compound; space group; system; functional; remark; result; measured
GaBi5Se4Te5; P3m1; -; SevenNet-0+D3(BJ) (machine-learned potential); without LO-TO splitting; maximum zone-center phonon frequency (no LO-TO splitting) 167 cm-1; -
Ga4PAs3; P3m1; -; PET-OMat-S (machine-learned potential); -; volume per atom 23.0 A^3/atom; -
ZnHgTe2; R3m; +2% biaxial strain in the (0001) plane; r²SCAN+SOC; -; volume per atom 32.6 A^3/atom; -
AlAg2Li; Fm-3m; -; GGA-PBE; -; "DOS near E_F (about ±0.2 eV) 0.268 states/eV per atom; Fermi-surface average of v_F 12.23 10⁵ m/s"; -
Co3Mn3N8; R-3m; -; GGA-PBE; -; magnetic moment per atom 0.32 μ_B/atom; -
A-La2O3; -; [1-100], [11-20] shear strain component = +2.25%; PET-OMAD-S (machine-learned potential); -; "energy difference ΔE with respect to the unstrained lattice 3.328 meV/atom; τ_shear 2.857 GPa"; -
SnNbBa2O6; P4/mmm; ε_biax = +1.5% in the (001) plane, all other strains zero; MACE-MPA-0 (machine-learned potential); -; "energy difference ΔE with respect to the unstrained lattice 5.417 meV/atom; direction-averaged in-plane stress σ_ip (positive for tension) 3.753 GPa"; -
Hg2Zn5S6Te; R3m; -1% biaxial strain in the (0001) plane; Stillinger-Weber (force field); -; volume per atom 22.4 A^3/atom; -
Hf2YKO6; Fm-3m; -; GGA-PBE; -; "G_Hill 90.33 GPa; E_VRH 229.2 GPa; elastic stiffness c11 348.0 GPa; elastic stiffness c12 73.51 GPa; elastic stiffness c44 67.86 GPa"; -
CoPtGeSi; Pm; -; GGA-PBEsol; -; "ρ 10.74 g/cm^3; avg. NN distance r_NN 2.328 angstrom; lattice parameter a 5.324 angstrom; b-axis length 3.430 angstrom; length of lattice vector c 6.010 angstrom; β (conventional cell) 90.36 °"; -
KH2PO3S; Cm; -; GGA-PBEsol; -; calculated smallest valence-to-conduction band gap at the same k-point 4.696 eV; -
TiTaSe4; P-6m2; -; PBE+D3(BJ); -; minimum optical phonon frequency ω_min at the Γ point (imaginary modes negative) 31.93 cm-1; -
wurtzite InSb; P63mc; +0.5% biaxial strain parallel to (11-20); revPBE+D3(BJ); -; minimum optical phonon frequency ω_min at the Γ point (imaginary modes negative) 22.15 cm-1; -
HgCd7Se8; P3m1; -; Stillinger-Weber (force field); -; "elastic stiffness c44 26.91 GPa; ν (Hill average) 0.267; longitudinal acoustic velocity (polycrystalline average) 3.909 km s⁻¹; S-wave velocity of the polycrystalline material 2.204 km s⁻¹; Debye characteristic temperature from elastic data 241.2 K"; -
Al7Te10; R32; -0.5% biaxial strain parallel to (10-10); GGA-PBEsol; -; "length of lattice vector c 17.80 angstrom; ρ 4.572 g/cm^3; avg. NN distance r_NN 2.606 angstrom; minimum distance from Al to its nearest neighbors 2.562 angstrom; maximum first-shell bond length around aluminum 2.677 angstrom; out-of-plane strain ε_⊥ for the (10-10) orientation 0.291 %"; unstrained Al7Te10 (R32): a = 14.395, c = 17.932 Å (crystal structure determination)
SnMgH3; Cmcm; under 6 GPa pressure; GGA-PBEsol; -; "lattice parameter a 3.741 angstrom; b-axis length 12.07 angstrom; length of lattice vector c 4.717 angstrom; ρ 4.554 g/cm^3; avg. NN distance r_NN 1.974 angstrom; minimum distance from Sn to its nearest neighbors 2.170 angstrom"; -
Ni2Ir3Si10; I4/mmm; -; PET-OMat-S (machine-learned potential); -; minimum optical phonon frequency ω_min at the Γ point (imaginary modes negative) 57.65 cm-1; -
MoWS4; -; sheet; HSE06@PBE; -; calculated E_gap 2.27 eV; -
fluorite-type PtAl2; Fm-3m; -; GGA-PBEsol; -; minimum optical phonon frequency ω_min at the Γ point (imaginary modes negative) 240.9 cm-1; -
Cu2ClBr; Amm2; -; PET-OMat-S (machine-learned potential); -; volume per atom 18.2 A^3/atom; -
jadeite (AlNaSi2O6); -; +0.75% biaxial strain parallel to (001); HSE06@PBE; -; calculated E_gap 7.34 eV; -
Si4Ge3Sn; Pm; +0.75% biaxial strain parallel to (100); PET-MAD-S 1.6 (machine-learned potential); -; volume per atom 23.0 A^3/atom; -
CuAgSc2; P4mm; -; LDA; -; calculated E_gap 0.00 eV; -
ReW2O9; Cmmm; -; GGA-PBEsol; -; volume per atom 14.9 A^3/atom; -
Ge2TiSbTe5; P3m1; -1% uniaxial strain parallel to [11-20]; rev-vdW-DF2; -; "lattice parameter a 4.146 angstrom; length of lattice vector c 17.05 angstrom; ρ 6.271 g/cm^3; avg. NN distance r_NN 2.880 angstrom; minimum distance from Te to its nearest neighbors 2.824 angstrom; maximum first-shell bond length around tellurium 3.113 angstrom"; -
SnGe; P3m1; -; AM05; -; DOS near E_F (about ±0.2 eV) 0.086 states/eV per atom; -
VTaO5; I4mm; -; r²SCAN; -; volume per atom 17.0 A^3/atom; VTaO5 (Pnma): volume 16.19 Å³/atom (diffraction)
NbTa2TiO8; Immm; +3% uniaxial strain parallel to [100]; r²SCAN; -; "maximum first-shell bond length around niobium 2.061 angstrom; average strain perpendicular to the loading direction -1.072 %"; -
Pb6S3SeTe2; C2/m; -0.5% biaxial strain parallel to (100); GGA-PBE; doubtful; hole conductivity effective mass (directional harmonic mean) 0.137 m_0; -
Gd2CaOS3; Pnma; -; PBE+U; -; highest spin magnetic moment among all atomic sites 6.860 μ_B; -
Sr2MnO4; I4/mmm; at 6 GPa; GGA-PBE; -; "lattice parameter a 3.781 angstrom; length of lattice vector c 12.37 angstrom; ρ 5.525 g/cm^3; avg. NN distance r_NN 2.066 angstrom; average Mn-site bond length (6 nearest neighbors) 1.906 angstrom"; Sr2MnO4 (K2MgF4 type, I4/mmm) at ambient pressure: a = 3.79, c = 12.43 Å
AlGaP2; P-4m2; +1.5% uniaxial strain parallel to [100]; rSCAN; -; volume per atom 20.5 A^3/atom; -